Computed values

Compound  Space group  Case  Theory  Calculated band gap [eV]  lab value
CdAl2GeAs4  I-42m  -  G0W0 with spin-orbit coupling  1.81  -
ScSF  #131  -  DFT-r2SCAN  1.83  -
Cs2ZrSnTe4  Pbcm  -  DD-r²SCANH with spin-orbit coupling  1.32  -
YBiO3  #161  -  DFT-r2SCAN  3.59  YBiO3 (defective fluorite-type cubic, Fm-3m): smallest direct gap = 3.6 eV (film, spectroscopic ellipsometry and optical transmission)
Zn16Ti15WO48  #146  -  r²SCANh  1.38  -
ordered Ga0.25Al0.75Sb  #160  -  DFT-HSE06  1.32  -
GdSi62N  #160  -  DFT-HSE06  0.60  -
Zr3PbC2 MAX phase  -  -  DFT-r2SCAN  0.00  -
CsHfReN4  #33  -  DFT-HSE06  2.91  -
(H3O)SbTe3O12  #160  -  DFT-HSE06  2.56  -
GaTi2VO8  #64  -  an optimally tuned hybrid with spin-orbit coupling  2.71  -
In4Ga2O9  #15  -  DFT-HSE06  2.99  -
Hf3C2As2  #166  -  DFT-PBEsol  0.00  -
Ag2HgSiS4  #121  -  DFT-HSE06  1.53  -
Ca2AuO2Cl  R-3m  start: r²SCAN  GW (G0W0 from r²SCAN)  4.89  -
BaAl2As2  P21/c  -  DD-r²SCANH with spin-orbit coupling  1.67  -
Hf8Ge15RuO48  #1  -  DFT-HSE06  3.05  -
In2Ga13RhO24  #2  -  r²SCANh  2.51  -
GdZr6MoO16  I422  -  DFT-HSE06  2.58  -
Sr10(AsO4)6(O2)  #174  -  DFT-HSE06  3.99  -
ordered AgBiSe0.5S1.5  #44  -  DFT-HSE06  0.48  -
GaAl3Te5  #155  -  DFT-HSE06  1.65  -
InAlO3  Pnma  start: r²SCAN  GW (G0W0 from r²SCAN)  4.74  -
OsSiS  #31  -  DFT-HSE06  1.43  -
K2NiF4-type Ba2PbO4  -  -  QSGW  3.88  band gap = 1.7 eV (tetragonal, powder)
InZrF7  #14  -  DFT-HSE06  8.17  -
Mg3TeSe2  #164  -  DD-r²SCANH with spin-orbit coupling  1.48  -
In3Sb4Se3  #164  -  DFT-r2SCAN  0.26  -
BiGe7O15F  #1  spin-restricted  DFT-HSE06  4.84  -
Ni3Rh2CdGa4Pb  P4/nmm  -  DFT-r2SCAN  0.00  -
CdAl2SiP4  #31  -  DFT-HSE06  2.41  -
zinc-blende MgTe  -  -  DFT-HSE06  3.27  band gap = 3.5 eV (quoted in the Experimental column of Table 1)